Calculated properties

At the DFT (r2SCAN) level, Rh2 Si3 Y3 (Cmcm) shows a ΔE_f of -1.06 eV atom⁻¹. According to DFT (r2SCAN), Ge1 O40 Pb24 Ti7 (1-10) (P1) (remark: perhaps lowered by a distortion) has a surface energy γ of 0.54 J/m^2. According to an optimally tuned hybrid (PBE-based, with a spin-orbit correction), P1 Sr1 (P-62m) has a theoretical optimally tuned hybrid-functional separation between the lowest direct gap and the fundamental gap of 0.75 eV. According to r²SCAN+rVV10, Cd1 Cu2 Se1 Si1 Te3 (Cm) has a net spin moment of 0.00 μB/atom. According to an optimally tuned hybrid (PBE-based), ottemannite Sn2S3 (Pnma) has a SR exact-exchange weight from optimal tuning of 21.5 % and a ⟨r²⟩ − ⟨r⟩² of the Wannier function used for tuning of 2.61 Å². Measurements on NaGaO2 (Pna21) find a volume of 13.12 Å³/atom (diffraction). At the r²SCAN+rVV10 level, NaGaO2 (Pna21) shows an average volume per atom of 12.9 Å3/atom. At the r²SCAN+rVV10 level, Cu1 Sn15 Te16 (R3m) shows a net spin moment of 0.00 μB/atom. According to DFT (r2SCAN), Nb5 Sb4 (110) (I4/m) (remark: on (110), O next to Nb, H to Nb and Sb) has an E_a(H2O* dissociation, r2SCAN) of 1.22 eV, an activation barrier E_a for dissociative adsorption of H2O(g) calculated with the r2SCAN functional of 0.50 eV and a transition-state (TS) energy for H2O splitting at the r2SCAN level of 0.502 eV. According to DFT (PBEsol), C2 Ti1 V2 (Immm) has an average volume per atom of 10.8 Å3/atom. According to DFT (r2SCAN), Al1 O6 Ta2 (100) (P42/mnm) has a surface energy γ of 1.23 J/m^2. At the DFT (r2SCAN) level, K2Ni2C12O12·2H2O (P21/c) shows a Wulff shape elongation of 1.37, a degree of flatness of the equilibrium particle shape of 1.465, a fractional area of the dominant set of symmetry-equivalent faces on the Wulff polyhedron of 33 %, a weighted surface energy of the Wulff shape of 0.43 J/m^2, an E_form (5 nm NP) of -0.979 eV atom⁻¹ and a sphericity of the Wulff shape of 0.85. At the DFT (r2SCAN) level, Mg4 Ni1 Sn1 (011) (Immm) (spin-paired calculation) shows a surface energy γ of 0.58 J/m^2. At the r²SCAN+rVV10 level, wurtzite-stannite Cu2CdGeS4 (Pmn21) shows a net spin moment of 0.00 μB/atom. According to r²SCAN+rVV10, Ba1 Ge1 Pt1 (P213) has a ΔE_f of -1.02 eV atom⁻¹. At the r²SCAN+rVV10 level, Cd2TeS (I-42d) shows a ΔE_f of -0.63 eV atom⁻¹. At the r²SCAN+rVV10 level, Li1 Os1 Sc2 (111) (Fm-3m) shows a surface energy γ of 1.50 J/m^2. According to HSEsol, lanarkite-type Pb2MoO5 has a net spin moment of 0.00 μB/atom. At the r²SCAN+rVV10 level, Au1 Br6 Cs2 Cu1 (I4/mmm) shows a ΔE_f of -1.08 eV atom⁻¹. At the DFT (r2SCAN) level, the (100) surface of Y3Cu11 (Immm) shows a surface energy γ of 1.43 J/m^2. At the DFT (r2SCAN) level, Be1 Se2 Zn1 (I-42d) (remark: no self-trapped carrier was found) shows a hole self-trapping energy of 0.00 eV. At the r²SCAN+rVV10 level, Ga2 Si1 Te1 (110) (I-42d) shows a CBM depth below vacuum (semi-local functional) of 3.88 eV and an ionization potential (semilocal DFT) of 4.92 eV. According to DFT (r2SCAN), O56 Si1 Ti7 V16 (R-3) has an average volume per atom of 15.1 Å3/atom. As measured, ZnTiO3 (R-3) has a density of 5.16 g/cm³. At the DFT (r2SCAN) level, LiNbO3-type ZnTiO3 (R3c) shows a ρ_calc of 5.22 g cm⁻³, a formation energy ΔE_cp relative to the most competing phases of 35 meV per atom and an E_coh per atom of 5.56 eV atom⁻¹. At the r²SCAN+rVV10 level, Cd1 Ga4 Sb4 Se1 (R3m) shows a shear modulus of elasticity of 30 GPa and a Young's modulus of 76 GPa.